{"compound": "Ag2TiCl6", "space_group": "R-3, rhombohedral", "method": "r2SCAN+SOC", "remark": "doubtful", "electron band mass [m_0]": 2.03}
{"compound": "TaMo4", "space_group": "I4/m, tetragonal", "system": "ε_biax = +2.4% in the (001) plane", "method": "HSE06 hybrid DFT", "density of states within about 0.2 eV of the Fermi energy [states/eV per atom]": 0.396, "E_strain [meV per atom]": 30.93, "mean in-plane stress σ_∥ (positive = tensile) [GPa]": 12.45}
{"compound": "SnSi4O9", "space_group": "C2, monoclinic", "method": "DFT (PBEsol)", "relative permittivity ε_r (electronic contribution, averaged over directions)": 3.576, "polarization-averaged long-wavelength refractive index": 1.891}
{"compound": "Fr4CuBr3", "space_group": "Cmmm, orthorhombic", "method": "DFT (PBEsol)", "relative permittivity ε_r (electronic contribution, averaged over directions)": 3.262, "polarization-averaged long-wavelength refractive index": 1.806}
{"compound": "BiGaO3", "space_group": "Cm, monoclinic", "method": "rev-vdW-DF2", "computed E_g^dir [eV]": 2.811}
{"compound": "V2PdSi2", "space_group": "Immm", "method": "HSE06 hybrid DFT", "density of states within about 0.2 eV of the Fermi energy [states/eV per atom]": 0.321}
{"compound": "Y3Ag2In", "space_group": "P4/mmm, tetragonal", "method": "HSE06 hybrid DFT", "remark": "doubtful: it includes the strain energy of another functional's geometry", "heat of formation [eV per atom]": -0.45}
{"compound": "Mn3Ga", "space_group": "Fm-3m, cubic", "method": "r2SCAN meta-GGA", "density of states within about 0.2 eV of the Fermi energy [states/eV per atom]": 0.597, "Fermi velocity averaged over the Fermi surface [10⁵ m/s]": 3.863, "DOS spin polarization near E_F [%]": -9.99, "maximum local spin moment [μB]": 3.878, "measured": "Mn3Ga (I4/mmm): ordered moment = 3 μB (powder, for Mn, neutron diffraction)"}